{"compound": "TiMoN2", "space_group": "P63/mmc", "method": "PET-OMat-S (machine-learned potential)", "shear modulus (Hill average) [GPa]": 204.2, "Young's modulus (Hill average) [GPa]": 500.6, "elastic constant C11 [GPa]": 519.8, "elastic constant C12 [GPa]": 154.6, "elastic constant C13 [GPa]": 177.3, "elastic constant C33 [GPa]": 716.5}
{"compound": "CdSn3Cu2O6", "space_group": "P4mm", "method": "r²SCAN+rVV10", "remark": "doubtful", "largest spin moment on one atom [μB]": 0.217}
{"compound": "GaAl2P2As", "space_group": "P3m1", "method": "HSE06@PBE", "calculated band gap [eV]": 1.8}
{"compound": "Sc2GeSiO7", "space_group": "Cm", "system": "at the lattice parameters of In2GeSiO7", "method": "PBE", "electron effective mass [electron masses]": 2.43}
{"compound": "PbSnO3", "space_group": "P4mm", "method": "LDA", "volume [Å³ per atom]": 13, "lab value": "PbSnO3 (Fd-3m): volume = 15.39 Å³/atom (diffraction)"}
{"compound": "baddeleyite-type TiO2", "space_group": "P21/c", "system": "at 4 GPa", "method": "PBEsol", "remark": "doubtful", "hole mass (harmonic mean over directions) [m_e]": 2.339, "lab value": "TiO2 (anatase, I41/amd) at ambient pressure: hole mass = 0.8 m_e (298 K)"}
{"compound": "Cu2HOI", "space_group": "Pnma", "system": "pressure: 4 GPa", "method": "PBEsol", "lattice constant a [Å]": 9.473, "lattice constant b [Å]": 4.944, "lattice constant c [Å]": 6.495, "density [g/cm³]": 5.917, "mean distance to the nearest neighbour [Å]": 1.694, "shortest distance from O to its first shell of neighbours [Å]": 0.982}
{"compound": "ZnTe", "space_group": "F-43m", "system": "+2.4% biaxial strain in the (001) plane", "method": "PET-OMat-S (machine-learned potential)", "remark": "without LO-TO splitting", "highest zone-center phonon [cm⁻¹]": 161, "lab value": "unstrained ZnTe (zinc blende, F-43m): highest zone-centre phonon = 177 cm⁻¹ (single crystal, 300 K, off-resonance Raman)"}
{"compound": "Lu4IrAuAg2", "space_group": "R-3m", "system": "-1.2% uniaxial strain along [0001]", "method": "r²SCAN+rVV10", "density of states within about 0.2 eV of the Fermi level [states/eV per atom]": 0.529}
{"compound": "AsTaF8", "space_group": "Cmmm", "system": "pressure: 1.5 GPa", "method": "vdW-DF-cx", "volume [Å³ per atom]": 14}
{"compound": "HfSn3Se8", "system": "ultrathin sheet, both in-plane lattice constants changed by +1%", "method": "PBEsol", "work function [eV]": 5.9}
{"compound": "GaAl2B3P6", "space_group": "P3m1", "method": "r2SCAN", "calculated band gap [eV]": 0.7}